{"formula": "Ti2NbCN2", "sg": "Immm", "case": "(001) surface, 4.6 Å film", "xc": "SevenNet-0 (machine-learned potential)", "surface formation energy [J/m²]": 2.50}
{"formula": "Ir4Pd4Ge3Si5", "sg": "Pm", "xc": "r2SCAN", "V/N [A^3/atom]": 15.0}
{"formula": "Sn3H", "case": "2D form, outermost H replaced by F", "xc": "HSE06+D3(BJ)", "WF [eV]": 7.31}
{"formula": "MnTiS2Br2", "sg": "Pmm2", "case": "2D form, 1-layer-thick film", "xc": "rev-vdW-DF2", "net magnetization [μ_B/atom]": 0.81}
{"formula": "Sn2Si3C2Ge3", "sg": "P1", "case": "neutral Si monovacancy (site 2 of 3), supercell size: 30 atoms, reference: pure elements", "xc": "r2SCAN", "remark": "doubtful: it includes the strain energy of another functional's geometry", "defect formation energy [eV]": 3.26}
{"formula": "MoSSe", "case": "Cl atom occupying a Se lattice site in a sheet, x_Cl = 14.3%", "xc": "LDA", "calculated E_gap (HOMO-LUMO) [eV]": 0.000}
{"formula": "baddeleyite (ZrO2)", "xc": "SevenNet-l3i5+D3(BJ) (machine-learned potential)", "V/N [A^3/atom]": 12.0, "lab value": "volume 11.72 Å³/atom (diffraction)"}
{"formula": "Y2CSe", "sg": "R-3m", "case": "(11-20) surface, 7.4 Å film", "xc": "PBEsol", "calculated smallest direct gap [eV]": 0.869}
{"formula": "LaSi2TaO8", "sg": "I-4m2", "case": "neutral La monovacancy, calculated in a cell of 48 atoms", "xc": "PBEsol", "total spin magnetic moment of the cell [μB]": 2.99, "maximum spin magnetic moment on a single atom [μB]": 0.175}
{"formula": "15R-ZnS", "sg": "R3m", "case": "(11-20) surface, 3.8 Å film", "xc": "PBE", "average nearest-neighbor distance [angstrom]": 2.264, "vertical distance between the film's topmost and bottommost nuclei [angstrom]": 2.234, "shortest interatomic distance [angstrom]": 2.263}
{"formula": "CuAu-ordered CuInS2", "case": "Ni atom occupying a Cu lattice site, site fraction 1/8", "xc": "PET-OMat-S (machine-learned potential)", "substitution energy [eV]": 0.64}
{"formula": "ScInGa2Al4P8", "sg": "Pm", "xc": "PBEsol", "directional harmonic mean hole mass ⟨1/mh*⟩⁻¹ [m0]": 0.384, "enthalpy of mixing ΔH_mix from the Pm end members InGaAl2P4 and ScGaAl2P4 [meV per atom]": -0.023}
{"formula": "NiAl7", "sg": "P-1", "case": "neutral Al-on-Ni antisite, calculated in a cell of 32 atoms", "xc": "r2SCAN", "electronic density of states near the Fermi level (within about 0.4 eV) [states/eV per atom]": 0.392}
{"formula": "WMoS4", "case": "sheet", "xc": "HSE06", "E_vac − E_VBM [eV]": 6.21}
{"formula": "Si2CGe", "sg": "Pmn21", "case": "(100) surface, slab thickness = 8.6 Å", "xc": "r2SCAN", "calculated VBM–CBM gap [eV]": 0.53}
{"formula": "Nb2CO2Se", "sg": "P21", "xc": "PBEsol", "a-axis lattice constant [angstrom]": 5.874, "b-axis lattice constant [angstrom]": 5.103, "unit-cell parameter c [angstrom]": 6.557, "calculated density [g/cm³]": 5.651, "average nearest-neighbor distance [angstrom]": 2.057, "lattice angle β of the conventional cell [°]": 112.6}
{"formula": "MoAsF", "sg": "R3m", "xc": "LDA", "electron band mass [m0]": 0.84}
{"formula": "HfTiN2", "sg": "Pmmn", "case": "(010) surface, 4.4 Å film", "xc": "PBE", "electronic density of states near the Fermi level (within about 0.2 eV) [states/eV per atom]": 0.458}
{"formula": "ReSTe", "sg": "I-4m2", "case": "neutral H interstitial, calculated in a cell of 24 atoms", "xc": "PBE", "calculated E_gap (HOMO-LUMO) [eV]": 0.000}
{"formula": "Sc2InN3", "sg": "Immm", "case": "(010) surface, slab thickness = 6.9 Å", "xc": "PET-MAD-S 1.6 (machine-learned potential)", "surface formation energy [J/m²]": 1.23}
{"formula": "Si3CGe2", "sg": "I-4m2", "case": "(100) surface, slab thickness = 5.4 Å", "xc": "PBE", "electronic density of states near the Fermi level (within about 0.2 eV) [states/eV per atom]": 0.427}
{"formula": "Pb2SnTiO6", "sg": "R3m", "case": "Bi atom occupying a Pb lattice site (site 2 of 2), site fraction 1/6", "xc": "LDA", "remark": "doubtful", "total spin magnetic moment of the cell [μB]": 0.000, "maximum spin magnetic moment on a single atom [μB]": 0.000}
{"formula": "C54 TiSi2", "sg": "Fddd", "case": "(010) surface, 12.3 Å film", "xc": "PBEsol", "WF [eV]": 4.64, "lab value": "TiSi2 (Fddd): work function 4 eV"}
{"formula": "Fe4Co", "sg": "I4/mmm", "case": "(001) surface, slab thickness = 21.4 Å", "xc": "r²SCAN+rVV10", "WF [eV]": 3.80}